Simulation summary

PbNd₆O₂₀P₄ (P-1)
functional: HSE06
mean atomic volume: 13.8 A^3/atom

Mg2RhBeB5 (Pbam), (011) surface
functional: r2SCAN
E_vac − E_F: 4.39 eV

Al₇Zr₂Ba₂ (P-3m1)
functional: r2SCAN
mass density: 3.33 g/cc
signed distance to the hull of all other phases (positive above): 113 meV per atom
cohesion energy: 4.04 eV atom⁻¹
total density of states (TDOS) at E_F: 0.52 per eV per atom

CoGaGe (Pnma), (110) surface, no spin
functional: r2SCAN
remark: perhaps lowered by a distortion
surface energy: 0.98 J/m^2

NiV9O15 (P-1)
functional: r2SCAN
remark: the magnetic order is undecided
net magnetic moment μ: 0.60 μ_B/atom

LiPd2Al (I4/mmm), (112) surface
functional: r2SCAN+rVV10
surface energy: 1.51 J/m^2

GaS(0001) surface (P-62c)
functional: r2SCAN+rVV10
E_vac − E_VBM: 6.24 eV
expt.: GaS (P63/mmc): ionisation energy = 6.5 eV (ultraviolet photoemission in ultrahigh vacuum)

KAlAs2S5 (P1), (11-1) surface
functional: r2SCAN
surface energy: 0.37 J/m^2